Calculated properties

| crystal | symmetry | system | theory | mean atomic volume [Å3/atom] | expt. |
|---|---|---|---|---|---|
| Pb4SiC3 | P3m1, No. 156 | at 6 gigapascals | DFT-LDA | 17.6 | - |
| GeTiO3 | Amm2, No. 38 | - | GGA-PBE | 12.6 | - |
| ordered HgS0.5Se0.5 | P3m1, No. 156 | - | PET-MAD-S 1.6 (machine-learned potential) | 28.0 | - |
| indium antimonide | P-6m2, No. 187 | - | LAK | 29.3 | InSb (F-43m): volume = 33.85 Å³/atom (diffraction) |
| NiCu2Zn | P4/mmm | -0.8% uniaxial strain along [110] | CHGNet 0.3.0 (machine-learned potential) | 11.9 | unstrained NiCu2Zn (P4/mmm): volume = 12.01 Å³/atom (diffraction) |
| hcp Hf | P63/mmc | - | GGA-PBE | 22.8 | volume = 22.38 Å³/atom (diffraction) |
| scandium indium nitride Sc5In2N7 | Immm, No. 71 | uniaxial strain ε = -1.6% along [100] | GGA-PBEsol | 11.5 | - |
| barium titanium tin oxide Ba2TiSnO6 | Pmm2, No. 25 | +1.5% biaxial strain parallel to (001) | GGA-PBE | 14.2 | - |
| hafnium titanium niobium nitride HfTi2NbN4 | P4mm, No. 99 | -1.5% biaxial strain parallel to (100) | GGA-PBEsol | 10.0 | - |
| cubic Sr2ZnMoO6 | - | -3% biaxial strain parallel to (110) | GGA-PBE | 12.4 | unstrained Sr2ZnMoO6 (I4/m): volume = 12.46 Å³/atom (diffraction) |
| intermetallic IrZn | P6_3/mmc, No. 194 | - | GGA-PBEsol | 16.8 | - |
| SbAlPAs | Pmm2, No. 25 | - | PW91 | 22.7 | - |